Calculated properties

r2SCAN gives AlGaPSb [Pm] an atomic volume of 25 Å³ per atom.

PBEsol gives cubic Zn₃SnTe₄ [No. 221] an atomic volume of 25 Å³ per atom.

Measurements on MgGeO3 (C2/c) find a volume of 10.88 Å³/atom (293 K, diffraction). PBEsol gives MgGeO3 [C2/m] an atomic volume of 10 Å³ per atom.

Measurements on Sn (I41/amd) find a volume of 27.06 Å³/atom (298 K, diffraction). vdW-DF-C09 predicts that hexagonal diamond Sn has an atomic volume of 36 Å³ per atom.

Experimentally, ZnAl2Se4 (I-4) has a volume of 23.58 Å³/atom (diffraction). PBE predicts that tetragonal ZnAl₂Se₄ [No. 82] has an atomic volume of 25 Å³ per atom.

Measurements on LaCo5 (P6/mmm) find a volume of 14.96 Å³/atom (diffraction). PBEsol gives CaCu5-type LaCo₅ an atomic volume of 14 Å³ per atom.

PET-MAD-S 1.6 (machine-learned potential) gives LiAg3Br4 [C2/m] an atomic volume of 23 Å³ per atom.

PET-OMat-S (machine-learned potential) predicts that AuCuSn2 [P-3m1] has an atomic volume of 22 Å³ per atom.

MACE-MPA-0 (machine-learned potential) predicts that orthorhombic Ti₂Nb₂CoRu₃ [No. 69] has an atomic volume of 15 Å³ per atom.

As measured, Sb2S3 (Pnma) has a volume of 24.38 Å³/atom (293 K, diffraction). PBE+D3(BJ) gives Sb2S3 [Pnma] an atomic volume of 23 Å³ per atom.

PBE+D3(BJ) gives Ga4SeS3 [Cm] an atomic volume of 23 Å³ per atom.

PBE predicts that LiAg3Pd2H4 [Amm2] (remark: doubtful: it relaxed to a cell whose proportions differ from the given one's by over 8%) has an atomic volume of 11 Å³ per atom.

PET-OMat-S (machine-learned potential) gives triclinic In₄P₂AsSb [No. 1] an atomic volume of 30 Å³ per atom.

r2SCAN+rVV10 gives cubic SbO [No. 221] an atomic volume of 16 Å³ per atom.

Experiment gives SnO (P4/nmm) a volume of 17.46 Å³/atom (diffraction). PBE+D3(BJ) predicts that alpha-SnO has an atomic volume of 17 Å³ per atom.

PBEsol gives orthorhombic TiNiGe [No. 62] an atomic volume of 14 Å³ per atom.